First-principles data

high-temperature V3O5 [C2/c]
functional: DFT-r2SCAN
max. atomic moment: 1.43 μB
μ_0M_s: 0.72 T
Fermi-level spin polarization magnitude: 100 %
lowest energy among non-FM spin configurations, referenced to FM: 48 meV per magnetic atom
lab value: V3O5 (P2/c): ordered moment = 0.67 μB (for V, 1.5 K, neutron powder diffraction)

Mn2Cu2SbP [P4mm]
functional: DFT-r2SCAN
max. atomic moment: 3.79 μB
μ_0M_s: 0.00 T
Fermi-level spin polarization magnitude: 0.0 %
lowest energy among non-FM spin configurations, referenced to FM: -284.5 meV per magnetic atom

MnB₂O₄ [C2, monoclinic]
functional: r²SCAN+U
max. atomic moment: 4.25 μB
μ_0M_s: 0.00 T
lowest energy among non-FM spin configurations, referenced to FM: -7.6 meV per magnetic atom

KCuF3 [Pm-3m]
functional: DFT-r2SCAN
max. atomic moment: 0.77 μB
μ_0M_s: 0.18 T
Fermi-level spin polarization magnitude: 100 %
lowest energy among non-FM spin configurations, referenced to FM: 21 meV per magnetic atom
lab value: KCuF3 (tetragonal D4h^18, I4/mcm): ordered moment = 0.54 μB (for Cu, 4.2 K)

Co₅B₂P [I4/mcm, tetragonal]
functional: DFT-r2SCAN
max. atomic moment: 1.30 μB
μ_0M_s: 0.92 T
Fermi-level spin polarization magnitude: 26 %
lowest energy among non-FM spin configurations, referenced to FM: 6 meV per magnetic atom

LiCo₂Se₂ [P-4m2, tetragonal]
functional: DFT-r2SCAN
remark: the magnetic order is undecided
max. atomic moment: 2.22 μB
μ_0M_s: 0.00 T
Fermi-level spin polarization magnitude: 0.0 %
lowest energy among non-FM spin configurations, referenced to FM: -3 meV per magnetic atom

NaPr2RuO6 [P21/c]
functional: DFT-r2SCAN
remark: 4f moments left out
max. atomic moment: 1.59 μB
μ_0M_s: 0.00 T
lowest energy among non-FM spin configurations, referenced to FM: -10 meV per magnetic atom

LiAgCoF6 [P42nm]
functional: r²SCANh
max. atomic moment: 3.11 μB
μ_0M_s: 0.00 T
lowest energy among non-FM spin configurations, referenced to FM: -8 meV per magnetic atom

Sr2CoCrO5 [Pmc21]
functional: r²SCAN+U
max. atomic moment: 2.50 μB
μ_0M_s: 0.00 T
lowest energy among non-FM spin configurations, referenced to FM: -16 meV per magnetic atom

Mn₂SiO₄ [I-42m, tetragonal]
functional: DFT-r2SCAN
max. atomic moment: 4.02 μB
μ_0M_s: 0.00 T
lowest energy among non-FM spin configurations, referenced to FM: -83 meV per magnetic atom
lab value: Mn2SiO4 (tephroite, Pnma): ordered moment = 4.33 μB (single crystal, for Mn, 20 K, M2 site, antiferromagnetic component, in applied magnetic field, polarized neutron diffraction)

Li₃CoMn₂O₆ [C2, monoclinic]
functional: r²SCAN+U
max. atomic moment: 3.34 μB
μ_0M_s: 0.00 T
lowest energy among non-FM spin configurations, referenced to FM: -8 meV per magnetic atom

Mn₂(BF₄)F₃ [C2, monoclinic]
functional: r²SCAN+U+rVV10
max. atomic moment: 4.11 μB
μ_0M_s: 0.00 T
lowest energy among non-FM spin configurations, referenced to FM: -18 meV per magnetic atom